Calculations on VWO4 [Pmn2_1, No. 31] (2 + 2 superlattice) with MACE-MPA-0 (machine-learned potential) (remark: doubtful: it relaxed to a cell whose proportions differ from the given one's by over 8%) yield an atomic volume of 12.6 Å³/atom.
Calculations on AgAuIn4 [P-6m2, No. 187] (3 + 3 superlattice) with PET-OMAD-S (machine-learned potential) yield an atomic volume of 22.2 Å³/atom.
Calculations on K2AlInSb2 [Cm, No. 8] (3 + 3 superlattice) with PBEsol yield an atomic volume of 33.9 Å³/atom.
Calculations on Ca2LiCdGa6 [P-4m2, No. 115] (2 + 2 superlattice) with r2SCAN yield an atomic volume of 20.1 Å³/atom.
With HSE06+D3, we obtain for germanium diselenide [P2_1/c, No. 14] an atomic volume of 29.1 Å³/atom.
With PBEsol, we obtain for NbMo5 [C2/m, No. 12] an atomic volume of 15.7 Å³/atom.
With r2SCAN+D3(BJ), we obtain for TiSeHBr [R3m] an atomic volume of 16.7 Å³/atom.
Calculations on KAu2As [I-42d, No. 122] with PBEsol yield an atomic volume of 31.4 Å³/atom.
With r2SCAN, we obtain for Cu2AuGaS4 [I-42m, No. 121] an atomic volume of 19.1 Å³/atom.
With PBEsol, we obtain for chalcopyrite zinc silicon phosphide [I-42d, No. 122] an atomic volume of 18.7 Å³/atom.
With OFR2, we obtain for MoW [P4/nmm, No. 129] (4 + 4 superlattice) an atomic volume of 15.6 Å³/atom.
Calculations on VPdPt4 [C2/m, No. 12] with HSE06 yield an atomic volume of 14.6 Å³/atom.
With rSCAN, we obtain for BaCaSi4 [P6/mmm, No. 191] (1 + 1 superlattice) an atomic volume of 22.7 Å³/atom.
Calculations on BaLiAs [Cmcm] with r2SCAN yield an atomic volume of 31.5 Å³/atom.
With HSE06, we obtain for ZrTiSi2O8 [I-4m2, No. 119] (1 + 1 superlattice) an atomic volume of 10.3 Å³/atom.
Calculations on UAsSe [P4/nmm, No. 129] with SevenNet-0 (machine-learned potential) yield an atomic volume of 22.0 Å³/atom. Measurements on it find a volume of 22.11 Å³/atom (diffraction).
Calculations on YAgTe2 [P-3m1, No. 164] with PET-OMat-S (machine-learned potential) yield an atomic volume of 29.0 Å³/atom.
Calculations on ScGaInAlN4 [Pm, No. 6] (1 + 1 superlattice) with GAM yield an atomic volume of 13.4 Å³/atom.
Calculations on B2 MgY [Pm-3m] with r2SCAN yield an atomic volume of 27.8 Å³/atom. Experimentally, MgY (Pm-3m) has a volume of 27.20 Å³/atom (diffraction).
Calculations on FeCoPt2Ni2 [P-6m2, No. 187] (2 + 2 superlattice) with PBEsol yield an atomic volume of 12.3 Å³/atom.
Calculations on CoPdSi2 [P2_1/m, No. 11] (1 + 1 superlattice) with MACE-MPA-0 (machine-learned potential) yield an atomic volume of 13.1 Å³/atom.
Calculations on Al2SbAs [P-3m1, No. 164] (2 + 2 superlattice) with PBEsol yield an atomic volume of 20.5 Å³/atom.
With r2SCAN, we obtain for SrCaO2 [R-3m] (2 + 2 superlattice) an atomic volume of 15.5 Å³/atom.
Calculations on Pb2CdSe3 [Immm] with r2SCAN yield an atomic volume of 27.3 Å³/atom.